[PET-OMat-S (machine-learned potential)] CoLiOSe (R3m, no. 160): volume per atom = 12.6 Å³/atom
[GGA-PBE] Hf2O10Ti3 (R-3m, no. 166), at 10 gigapascals: volume per atom = 9.6 Å³/atom
[PET-MAD-S 1.6 (machine-learned potential)] MoNbW2 (Cmm2, no. 35), (010)-plane biaxial strain: -2%: volume per atom = 16.0 Å³/atom
[GGA-PBEsol] NaS3Sb (R3c, no. 161): volume per atom = 22.5 Å³/atom
[SevenNet-l3i5 (machine-learned potential)] HfO8Zr3 (Pmm2, no. 25), -0.75% uniaxial strain parallel to [100]: volume per atom = 11.6 Å³/atom
[GGA-PBEsol] M'-type yttrium orthotantalate: volume per atom = 12.1 Å³/atom [measured: volume 12.25 Å³/atom (diffraction)]
[GGA-PBE] B2Li2Mn3 (Pbam, no. 55): volume per atom = 10.1 Å³/atom
[GGA-PBE] Ag4Br5Na (C2/m, no. 12), (001)-plane biaxial strain: +0.8%: volume per atom = 25.5 Å³/atom
[MACE-MPA-0+D3(BJ) (machine-learned potential)] Mg2STe (P3m1, no. 156), (11-20)-plane biaxial strain: -1%: volume per atom = 27.2 Å³/atom
[PET-OMAD-S (machine-learned potential)] FeInNP (Pmm2, no. 25), (001)-plane biaxial strain: -3%: volume per atom = 15.2 Å³/atom
[GGA-PBEsol] Al2O5Zn2 (P63/mmc, no. 194), (10-10)-plane biaxial strain: -1%: volume per atom = 10.1 Å³/atom
[r2SCAN+D3(BJ)] Mo4S3Se5 (Cm, no. 8): volume per atom = 19.5 Å³/atom
[PET-OMat-S (machine-learned potential)] ScInN2 (R-3m), -1.6% biaxial strain in the (0001) plane: volume per atom = 12.0 Å³/atom
[PBE+D3(BJ)] SSeTe2Zr2 (P3m1, no. 156): volume per atom = 26.2 Å³/atom
[r²SCAN] O8SiSn2W (R3m, no. 160), at 0.5 gigapascals: volume per atom = 26.3 Å³/atom
[LDA] AsIMg2 (R3m, no. 160): volume per atom = 30.4 Å³/atom